Computed values

α-MoO3
functional: r²SCAN+rVV10
magnetic moment: 0.00 μB per atom

Mg2ZnO3 (Immm), temperature: 300, mass of: Zn, mass: 24.3
functional: Boltzmann equation in PET-MAD, on a structure that the potential relaxed and DFT didn't, with Zn's mass set to 24.3
average lattice thermal conductivity at 300 K from the Boltzmann transport equation (machine-learned potential, mass of one element changed): 27.25 W/(m K)
largest eigenvalue of the κl tensor at 300 K (Peierls–Boltzmann equation, machine-learned force field, mass of one species rescaled): 29.39 W/(m K)
smallest eigenvalue of κ_lat (MLIP, phonon BTE, T = 300 K, one element's mass altered): 25.89 W/(m K)
κ_lat anisotropy (max/min) at 300 K from the phonon BTE using an ML potential, with mass substitution on one element: 1.13
mean lattice thermal conductivity κl at 300 K from Boltzmann transport using an ML potential, with all elements monoisotopic and one assigned a different mass: 28.58 W/(m K)
MLIP-BTE average phonon linewidth normalized by frequency at 300 K with mass substitution on one element: 1.40 %

rhombohedral B2 Cr1 Ga1 O6 (R-3), temperature: 300, grain: 20, mass of: Ga, mass: 27.0
functional: Boltzmann equation in r²SCAN, with Ga's mass set to 27
remark: without scattering by spins
r2SCAN lattice thermal conductivity κ_lat in the b direction at 300 K from the Boltzmann transport equation with one element's mass altered: 34.32 W/(m K)
phonon thermal conductivity in the c direction at 300 K from the BTE with r2SCAN force constants and one element assigned a different mass: 30.04 W/(m K)
average lattice thermal conductivity at 300 K for a grain size of 20 nm (BTE, r2SCAN, atomic mass of one element modified): 10.97 W/(m K)

Na14Cu7Ti5Sn2O28 (C2/m)
functional: r²SCAN+U, with HSE06's ε∞
total (electronic + ionic) dielectric constant: 18.6

cubic Ga4 Ge19 Rb4 (P-43n), temperature: 300, mass of: Rb, mass: 134.0
functional: Boltzmann equation in r²SCAN, with Rb's mass set to 134
share of κ_lat due to interband phonon tunnelling at 300 K (r2SCAN, Boltzmann equation, mass substitution on one element): 8.26 %
4-phonon to total scattering rate ratio τ_4ph⁻¹/τ_tot⁻¹ for heat-carrying modes with one element's mass rescaled (phonon BTE, r2SCAN, 300 K): 5.3 %
phonon mean free path at 50% cumulative lattice thermal conductivity at 300 K (BTE, r2SCAN, one element's mass changed): 72.4 nm
r2SCAN phonon thermal conductivity in the a direction at 300 K from Boltzmann transport theory with one element's mass artificially altered: 3.03 W/(m K)
r2SCAN lattice thermal conductivity κ_lat in the b direction at 300 K from the Boltzmann transport equation with one element's mass altered: 3.03 W/(m K)
phonon thermal conductivity in the c direction at 300 K from the BTE with r2SCAN force constants and one element assigned a different mass: 3.03 W/(m K)

orthorhombic Cu1 Si1 Ta1 (210) (Pnma)
functional: r2SCAN
work function: 4.70 eV

monoclinic Al2 Cu2 Se3 Te1 (C2)
functional: HSE06
computed Eg^dir: 2.12 eV
computed band gap including spin-orbit coupling: 2.03 eV
mass per unit volume: 4.86 g/cm³
decomposition energy (negative if stable): 15 meV atom⁻¹

Li2MgHg (Fm-3m)
functional: r2SCAN
magnetic moment: 0.00 μB per atom

Zr2CCl2 (P-3m1), spin-orbit: if heavy
functional: r2SCAN
electrical resistivity of a square nanowire 8 nm wide at 300 K (r2SCAN, with any SOC correction): 57.7 uOhm cm

cubic Ag1 Li2 Sb1 (F-43m)
functional: r²SCAN+rVV10
atomic volume: 17.8 Å³/atom
experiment: volume = 17.83 Å³/atom (diffraction)

cubic Co2 Ga1 Ge1 (Fm-3m)
functional: phonons alone in PBEsol, with the spins held in order, at 300 K
electron mean free path due to electron-phonon scattering at 300 K: 14.2 nm
phonon-limited electrical resistivity at 300 K: 12.17 uOhm cm

triclinic As3 B21 Be1 Si3 (12-1) (P1)
functional: r²SCAN+rVV10
remark: may be polar
E_surf: 2.75 J m-2